DFT results

compound	symmetry	functional	volume [Å³ per atom]	lab value
Zn2CuBaF8	P-1	r2SCAN	14.5	-
InAl2Sb3	Cc	r2SCAN+rVV10	30.8	-
ZnCu14As	Amm2	r2SCAN	11.9	-
Re4LaGeSi	Amm2	r2SCAN	17.8	-
Cr6YS8	R-3	r2SCAN	17.9	-
MnN	F-43m	r2SCAN	11.0	-
Bi2Pd9Mg	P4/mmm	r2SCAN	16.5	-
Sr2NiCmO6	Fm-3m	r2SCAN+U	13.1	-
tin monoarsenide	I4mm	r2SCAN+rVV10	24.6	-
PuPd2GeSi	I4mm	r2SCAN	17.9	-
AlGaNi2Fe2Mn2	P-4m2	r2SCAN	12.0	-
Ni16Mg6Si7	Fm-3m	r2SCAN	12.1	-
AlCu	P4/nmm	r2SCAN	13.3	AlCu (C2/m): volume = 14.03 Å³/atom (diffraction)
SnIn2PdSr	I4mm	r2SCAN	25.7	-
Nb2ScK3O8	P-3m1	r2SCAN	16.3	-
Ir2Rh4La	I4/mmm	r2SCAN	16.4	-
Cu2Rb2GeCl6	C2/m	r2SCAN+rVV10	26.3	-
ReCdO4I	C2/m	r2SCAN	23.3	-
C6H10O3	P-1	r2SCAN+rVV10	8.1	volume = 8.64 Å³/atom (153 K, diffraction)
FeSrSi4O10	P4/ncc	r2SCAN+U	13.6	-
CrW2V	P4/mmm	r2SCAN	14.0	-
Ni14WTi	P4/mmm	r2SCAN	11.0	-
Ni2CaSi2	I4/mmm	r2SCAN	15.1	-
PuHSe	P-6m2	r2SCAN	17.8	-